DFT results

GFN1-xTB (tight binding) predicts that molybdenum tantalum sulfide (Mo3TaS8) in P-6m2, No. 187 (remark: doubtful: it relaxed to a cell whose proportions differ from the given one's by over 8%) has a V/N of 17.6 A^3/atom.
PET-MAD-S 1.6 (machine-learned potential) gives lanthanum ruthenium cadmium boride (LaRu2Cd2B) in P4/mmm, No. 123 (+4.5% biaxial strain in the (001) plane) a V/N of 19.1 A^3/atom.
PET-OMat-S (machine-learned potential) gives platinum palladium silicide (PtPdSi2) in Pmc2_1, No. 26 (+3% biaxial strain in the (001) plane) a V/N of 15.6 A^3/atom.
DFT-r2SCAN predicts that indium gallium aluminum phosphide (In2GaAlP4) in Cm, No. 8 (-2% biaxial strain in the (001) plane) has a V/N of 22.4 A^3/atom.
optB88-vdW gives manganese cobalt aluminum silicide (MnCoAlSi) in F-43m, No. 216 a V/N of 11.2 A^3/atom.
vdW-DF-cx predicts that Sn4S2Se3Te3 in P3m1, No. 156 (remark: doubtful: it relaxed to a cell whose proportions differ from the given one's by over 8%) has a V/N of 26.5 A^3/atom.
DFT-r2SCAN gives rock salt HfN a V/N of 11.5 A^3/atom. In experiments on it, the volume is 11.53 Å³/atom (diffraction).
MACE-MPA-0+D3(BJ) (machine-learned potential) gives scandium gallium nitride (Sc3GaN4) in R-3m, No. 166 a V/N of 10.7 A^3/atom.
DFT (LDA) gives t-Se (+2.4% biaxial strain in the (0001) plane) a V/N of 23.9 A^3/atom. When unstrained Se (P3221) is measured, the volume is 27.10 Å³/atom (diffraction).
DFT (LDA) predicts that niobium molybdenum nitride (NbMoN2) in P-3m1, No. 164 (at 5 GPa) has a V/N of 9.9 A^3/atom.
DFT-PBEsol gives SnSi3Ge4 in P-43m, No. 215 (-1% biaxial strain in the (001) plane) a V/N of 22.6 A^3/atom.
DFT (LDA) predicts that W3NbS7Se in Pm, No. 6 (-1% biaxial strain in the (001) plane) has a V/N of 17.1 A^3/atom.
PW91 predicts that B2NSb in P-4m2, No. 115 has a V/N of 12.3 A^3/atom.
PET-OMat-S (machine-learned potential) predicts that niobium zirconium nitride (NbZr3N4) in Cmmm, No. 65 has a V/N of 11.8 A^3/atom.
MACE-MPA-0 (machine-learned potential) gives lanthanum lutetium oxide (LaLuO3) in P3m1, No. 156 a V/N of 14.7 A^3/atom.
MACE-MPA-0+D3(BJ) (machine-learned potential) gives GeSi5N8 in Pm, No. 6 (+2% biaxial strain in the (001) plane) a V/N of 11.0 A^3/atom.
AM05 gives SiC in P-6m2, No. 187 a V/N of 8.9 A^3/atom. In the lab, SiC (R3m) shows a volume of 10.34 Å³/atom (diffraction).
DFT-PBE gives titanium tantalum tungsten nitride (TiTaW2N4) in P3m1, No. 156 (at 4.5 GPa) a V/N of 12.1 A^3/atom.
DFT-PBEsol predicts that bismuth arsenide (BiAs) in R3m, No. 160 has a V/N of 27.1 A^3/atom.
DFT-PBEsol predicts that strontium lanthanum tantalum phosphide (Sr2LaTaP4) in C2/m, No. 12 has a V/N of 23.6 A^3/atom.
DFT-PBEsol predicts that SnGeSTe in R3m, No. 160 has a V/N of 25.1 A^3/atom.
DFT (LDA) gives B2 RuTi (+2% uniaxial strain along [001]) a V/N of 14.0 A^3/atom. When unstrained RuTi (Pm-3m) is measured, the volume is 14.47 Å³/atom (diffraction).
DFT-PBEsol predicts that PdCo in R-3m (-0.75% biaxial strain in the (0001) plane) (remark: not the ground state) has a V/N of 12.6 A^3/atom.
rSCAN gives tetrataenite (FeNi) a V/N of 11.1 A^3/atom. Measurements on it find a volume of 11.49 Å³/atom (diffraction).
DFT-PBE gives HfTiO4 in I-4m2 (+1.5% biaxial strain in the (001) plane) a V/N of 13.1 A^3/atom.
GFN1-xTB (tight binding) predicts that GeSi7 in R3, No. 146 (-0.5% biaxial strain in the (0001) plane) has a V/N of 20.4 A^3/atom.
SevenNet-l3i5 (machine-learned potential) predicts that L10 PtNi has a V/N of 13.5 A^3/atom.
DFT-PBE predicts that titanium vanadium niobium sulfide (TiV2NbS8) in Cmm2, No. 35 has a V/N of 18.8 A^3/atom.
MACE-MPA-0 (machine-learned potential) predicts that calcium zirconium oxide (CaZrO3) in Cm, No. 8 (-1.6% biaxial strain in the (010) plane) has a V/N of 13.3 A^3/atom. In the lab, unstrained CaZrO3 (Pm-3m) shows a volume of 12.99 Å³/atom (diffraction).
CHGNet 0.3.0 (machine-learned potential) gives TiCo6Ge6 in P6/mmm (-2.4% biaxial strain in the (11-20) plane) a V/N of 12.8 A^3/atom.
bond-order (force field) gives cadmium zinc telluride (CdZnTe2) in P-4m2, No. 115 (-1% biaxial strain in the (001) plane) a V/N of 30.4 A^3/atom.
DFT-PBE gives rubidium gold selenide (RbAu3Se2) in P-3m1, No. 164 a V/N of 32.1 A^3/atom. In experiments on it, the volume is 28.17 Å³/atom (diffraction).